Computed values

Compound; Symmetry; System; Functional; Remark; E_f [eV/atom]; measured
orthorhombic AlSmO3; -; -; DFT (r2SCAN); -; -3.61; formation enthalpy -1790 kJ/mol, or -3.7104 eV/atom (perovskite, 298 K)
AlBr3; P21/c; -; vdW-DF3-opt2; -; -1.08; formation enthalpy -527.2 kJ/mol (298.15 K, evaluated thermochemical table)
rhombohedral AlLaO3; R-3c, No. 167; -; rVV10; -; -3.51; formation enthalpy -3588 kJ/mol for La2Al2O6 (298 K)
MnAl2O4 spinel; Fd-3m; -; revPBE+D3; D3 may have made this false; -2.58; formation enthalpy -2104.6 kJ/mol (298 K)
L12 Rh3Ta; Pm-3m, No. 221; at the r2SCAN geometry; RPA; -; -0.62; -
Cr2MgO4; Fd-3m, No. 227; -; r²SCAN+D3; -; -2.66; formation enthalpy -2.641 eV/atom (298.15 K, assessed experimental thermochemistry)
vulcanite CuTe; -; -; rVV10; -; 0.00; formation enthalpy -23.19 kJ/mol (powder, 298 K, high-speed emf)
Cu3Ba2O4Cl2; I4/mmm, No. 139; -; revPBE; -; -1.44; -
Bi4GeTe7; P-3m1, No. 164; -; MS2; -; -0.18; formation enthalpy -231.7 kJ/mol (powder, 298 K, EMF of concentration cells)
OsTe2; Pa-3; -; hybrid DFT (HSE06); -; -0.27; -
Er3Al5O12; Ia-3d; -; BLYP; -; -3.47; -
B2 PdSc; -; -; r²SCANh; -; -0.95; formation enthalpy -179 kJ/mol
tetragonal LaOCl; P4/nmm; -; r²SCANh; -; -3.55; formation enthalpy -243.8 kcal/mol (298 K)
Bi2Cs3I6Cl3; P-3m1, No. 164; -; vdW-DF2; -; -1.25; -
Ni2P; P-62m, No. 189; -; vdW-DF3-opt2; -; -0.49; formation enthalpy -44 kcal/mol (298 K)
chalcopyrite InCuTe2; -; -; AM05; -; -0.23; formation enthalpy -107.1 kJ/mol
CdBi2S4; C2/m, No. 12; -; HSEsol; -; -0.47; -
cubic SnCsCl3; -; -; DFT-PBE; -; -1.49; -
plattnerite (PbO2); -; -; PBE0; -; -0.77; formation enthalpy -276.65 kJ/mol (298 K)
EuWO4; I41/a; -; PBE+D3; D3 may have made this false; -2.68; -
skutterudite Os4LaSb12; -; -; hybrid DFT (HSE06); -; -0.31; -
Zn2PN3; Cmc21; -; DFT (LDA); -; -0.69; -
AuLaSb2; P4/nmm, No. 129; -; optB86b-vdW; -; -0.79; -
B19 TiPd; Pmma; -; RPBE; -; -0.52; -